crystal; symmetry; case; expt.; functional; remark; result
orthorhombic V4CoNi3Si4; Pmm2, no. 25; -; -; DFT (PBEsol); -; energy of formation -0.27 eV per atom
tetragonal InAu2Sb; P4/mmm, no. 123; -; -; HSE06 hybrid DFT; -; "density of states within about 0.2 eV of the Fermi level 0.329 states/eV per atom; mean Fermi velocity 12.14 10⁵ m/s"
triclinic V9O17; P-1, no. 2; -; -; LAK; -; net moment 0.42 μB per atom
rhombohedral Ge4SO7; R3, no. 146; -; -; DFT (PBEsol); -; mean electron mass 0.32 electron masses
monoclinic RbTiSe2; C2/c, no. 15; -; -; r2SCAN meta-GGA; doubtful; hole mass (harmonic mean over directions) 3.982 m_e
tetragonal NiAu3In; I4mm, no. 107; pressurized to 20 GPa; -; r2SCAN meta-GGA; -; change in volume -10.37 %
tetragonal FeCo2Ni9; P4/mmm, no. 123; pressurized to 4 GPa; -; r2SCAN meta-GGA; -; volume 10.5 Å³ per atom
orthorhombic YTa3O9; Pnma, no. 62; fixed LaTa3O9 cell; -; DFT (PBEsol); without LO-TO splitting; top optical phonon 868 cm⁻¹
triclinic C6H4F8N2O6; P-1, no. 2; (100) in-plane biaxial strain of +1.6%; unstrained C6H4F8N2O6 (P-1): volume = 11.69 Å³/atom (293 K, diffraction); rVV10; -; volume 10.7 Å³ per atom
monoclinic SrBiO3; -; (010) in-plane biaxial strain of +3%; -; r2SCAN-L; -; "onset of strong absorption (10 per μm) 1.170 eV; reflectance at 589 nm 14.59 %; refractive index at 589 nm 2.157; extinction coefficient at 589 nm 0.369; refractive index at 193 nm 1.530; extinction coefficient at 193 nm 1.352"
purple plague (AuAl2); Fm-3m; +2% biaxial strain in the (111) plane, other dimensions held; -; MACE-MPA-0 (machine-learned potential); -; "energy relative to the unstrained cell 10.87 meV/atom; mean in-plane stress, positive in tension 4.441 GPa"
monoclinic Mg3Cd2Zn3O8; Cm, no. 8; pressurized to 3 GPa; -; r2SCAN meta-GGA; -; volume 12.6 Å³ per atom
monoclinic Hf2VSe6; C2/m, no. 12; -; -; DFT-LDA; -; net moment 0.13 μB per atom
rocksalt indium(III) phosphide; Fm-3m, no. 225; -; "InP (F-43m): longitudinal speed of sound = 4.99 km/s; InP (zincblende, F-43m): Poisson's ratio = 0.369 (single crystal, 300 K, stress and transverse strain within {111} plane, from measured elastic constants, ultrasonic wave velocities), transverse speed of sound = 3.1 km/s (300 K), Debye temperature = 321 K (300 K)"; WC; -; "elastic constant C44 26.88 GPa; Poisson's ratio (Hill average) 0.301; longitudinal speed of sound in a polycrystal 4.790 km/s; transverse speed of sound in a polycrystal 2.557 km/s; elastic Debye temperature 310.5 K"
tetragonal Zr4N5; I4/m, no. 87; -; -; r2SCAN meta-GGA; -; energy of formation -1.85 eV per atom
orthorhombic YSc2Sn4; Immm, no. 71; -; -; DFT (PBEsol); -; volume 24.9 Å³ per atom
trigonal CaGeF6; P-31c, no. 163; -; -; r2SCAN meta-GGA; -; "density 3.441 g/cm³; mean distance to the nearest neighbour 1.865 Å; lattice constant a 5.116 Å; lattice constant c 9.655 Å; mean distance from the Ca site to its 6 nearest neighbours 2.271 Å"
tetragonal Cu2CoAl3; P4/mmm, no. 123; -; -; LDA (VWN); -; net moment 0.00 μB per atom
orthorhombic PbZn2SnS4; Pmmm, no. 47; -; -; HSE06 hybrid DFT; -; density of states within about 0.2 eV of the Fermi level 0.137 states/eV per atom
trigonal SrFeCr2O8; P-3m1, no. 164; +2% strain applied along the [11-20] axis; -; DFT (PBEsol); -; "density of states within about 0.4 eV of the Fermi level 0.259 states/eV per atom; spin polarisation near the Fermi level -97.85 %; largest spin moment on one atom 3.420 μB; energy relative to the unstrained cell 1.232 meV/atom; uniaxial stress, positive in tension 1.392 GPa"
Ru2GeSi; P21; -; -; r2SCAN meta-GGA; -; "lattice constant a 4.776 Å; lattice constant b 4.785 Å; lattice constant c 4.794 Å; density 9.181 g/cm³; mean distance to the nearest neighbour 2.413 Å; β of the conventional cell 90.99 °"
trigonal SnPt2S3Se3; P3m1, no. 156; (0001) in-plane biaxial strain of -0.8%; -; evGW0@r2SCAN; -; calculated band gap 1.35 eV
PrIrSi; P4/nmm; -; -; PET-OMat-S (machine-learned potential); -; "elastic constant C44 53.66 GPa; Poisson's ratio (Hill average) 0.158; longitudinal speed of sound in a polycrystal 4.017 km/s; transverse speed of sound in a polycrystal 2.559 km/s; elastic Debye temperature 303.3 K"
tetragonal PtFe2CoNi; P4mm, no. 99; -; -; DFT (PBEsol); -; net moment 1.61 μB per atom